HSE06@PBE gives Ba3SrNb2O9 [P6_3/mmc, hexagonal] (under biaxial strain of -1.5% in the (0001) plane) a calculated direct band gap of 5.408 eV. In experiments on La2O3 (C-form, Ia-3), the optical gap is 5.6 eV (film, onset of strong absorption, UV absorption edge). GW (G0W0 from PBE) gives hexagonal La2O3 [P-3m1] (-3% biaxial strain in the (0001) plane, other dimensions held) (remark: doubtful: the step to a band edge, which was taken from another method's bands, may not hold here) a calculated direct band gap of 5.274 eV. Experimentally, GaAl2N3 (alloy, P63mc) has a band gap of 4.87 eV (film, optical transmittance and reflectance). DFT (PBEsol) gives GaAl2N3 [Cm, monoclinic] (ordered Cm structure with 44% unlike-atom pairs) a calculated direct band gap of 3.270 eV. PBE0 gives Mg4CGe [P4/mmm, tetragonal] a calculated direct band gap of 0.807 eV.